titanium palladium germanide TiPdGe in Pnma
functional: DFT-PBEsol
cell volume per atom: 15.2 Å³/atom
lab value: TiPdGe (P-62m): volume = 15.52 Å³/atom (293 K, diffraction)

potassium nickel selenide KNi₂Se₂ in I4/mmm
functional: vdW-DF3-opt1
N(E) within ~0.2 eV of EF: 1.088 states/eV per atom

TiRhCoCu in Pmmm
functional: DFT-PBEsol
μ_orb of the most magnetic element: 0.058 μB

magnesium nickel silicide Mg₂Ni₂Si₃ in C2/m
functional: WC
N(E) within ~0.2 eV of EF: 0.298 states/eV per atom

strontium lead telluride SrPb₂Te₃ in P-3m1
functional: DFT-HSE06
cell volume per atom: 35.7 Å³/atom

cesium tellurite (Cs₂TeO₃) in P321
functional: GW (G₀W₀@r2SCAN)
theoretical electronic band gap: 5.60 eV

Ba2CuInO3S in P4/nmm, +3% shear strain between [110] and [001]
functional: DFT-PBEsol
remark: doubtful: the cells may differ in a second way, such as a distortion that only some of them made, so their differences needn't come from the stated change
ΔE vs. the undeformed cell: 2.084 meV per atom

orthorhombic CoMnSi
functional: DFT-PBEsol
maximum first-shell bond length around silicon: 2.512 Å

niobium monosulfide (NbS) in P-6m2, -1% (10-10) biaxial strain
functional: r2SCAN+rVV10+SOC
N(E) within ~0.2 eV of EF: 0.581 states/eV per atom
mean carrier speed at the Fermi energy: 5.898 10⁵ m/s
ΔE vs. the undeformed cell: 3.786 meV per atom
average in-plane stress (tensile positive): -3.917 GPa

sodium palladium iodide Na₂PdI₆ in R-3
functional: r2SCAN+D3(BJ)
electron effective mass: 1.70 m0

intermetallic ZrRu₇ in Fm-3m
functional: DFT-r2SCAN
Hill-averaged Poisson ratio: 0.287
aggregate compressional wave velocity VP: 6.416 km s⁻¹
transverse wave speed cT in a polycrystalline solid: 3.508 km s⁻¹
ΘD (elastic): 479.0 K

barium lead telluride Ba₂PbTe₃ in P-3m1, +2% (0001) biaxial strain
functional: PBE0-1/3
theoretical minimum direct band gap: 3.163 eV

Pb2Mo2NO5 in P4/mmm
functional: DFT-r2SCAN
N(E) within ~0.2 eV of EF: 0.264 states/eV per atom

zirconium titanium vanadium nitride ZrTiVN₄ in Cmc2₁
functional: DFT-PBEsol
N(E) within ~0.4 eV of EF: 0.315 states/eV per atom

rhombohedral NiMnLa₂O₆ in R-3
functional: DFT-PBEsol
cell volume per atom: 11.3 Å³/atom

rocksalt potassium bromide, uniaxial strain ε = -1.5% along [111]
functional: DFT-r2SCAN
cell volume per atom: 35.6 Å³/atom
lab value: unstrained KBr (Fm-3m): volume = 35.94 Å³/atom (diffraction)

barium lutetium tungsten oxide Ba₂LuWO₆ in P4/mmm
functional: MACE-MPA-0 (machine-learned potential)
lowest zone-center optical phonon frequency (negative if imaginary): 69.71 cm-1

WTaSSe₃ in P-3m1, under 6 GPa pressure
functional: r2SCAN+D3(BJ)
N(E) within ~0.4 eV of EF: 0.320 states/eV per atom

LaY2RhPd2Al3 in Amm2, -3% uniaxial strain along [001]
functional: DFT-PBEsol
N(E) within ~0.2 eV of EF: 0.628 states/eV per atom

Ni₂Au₂TeO₆ in C2/m
functional: HSE12s
remark: not the ground state
maximum local spin moment: 1.754 μB

Ag2Sn3SiAs6 in P1
functional: DFT-r2SCAN
theoretical electronic band gap: 0.00 eV

Li5HF4 in R-3m, +3% biaxial strain in the (0001) plane
functional: SG4
theoretical minimum direct band gap: 5.468 eV

B₄NP₂As in Pm
functional: GFN1-xTB (tight binding)
cell volume per atom: 10.7 Å³/atom

ordered AlSb₀.₅As₀.₅ in R-3m
functional: PET-OMat-S (machine-learned potential)
E_form: -0.09 eV atom⁻¹

CsIF6 in R-3m
functional: AM05
remark: doubtful
hole effective mass (harmonic mean over directions): 5.518 m0

intermetallic Co₇Al in Fm-3m
functional: AM05
N(E) within ~0.2 eV of EF: 1.377 states/eV per atom
spin polarization near the Fermi level: -70.09 %
maximum local spin moment: 1.743 μB

TeAsCl in P3m1
functional: r2SCAN+D3(BJ)
hole effective mass (harmonic mean over directions): 0.833 m0

NbMo2S3Se3 in P3m1, +1% uniaxial strain along [1-100], other dimensions held
functional: DFT (LDA)
N(E) within ~0.2 eV of EF: 0.313 states/eV per atom

yttrium niobium sulfide YNbS₄ in C2/c
functional: DFT-r2SCAN
average distance from the S site to its first coordination shell: 2.398 Å

AuCuFe2O4 in P-6m2, +2.4% biaxial strain in the (0001) plane
functional: DFT-r2SCAN
maximum local spin moment: 4.114 μB
average in-plane stress (tensile positive): 5.311 GPa

ordered InSe₀.₅S₀.₅ in R3m
functional: rev-vdW-DF2
electron effective mass: 0.08 m0

ordered Ga₀.₅In₀.₅P₀.₅As₀.₅ in I-4m2
functional: MACE-MPA-0 (machine-learned potential)
E_form: -0.29 eV atom⁻¹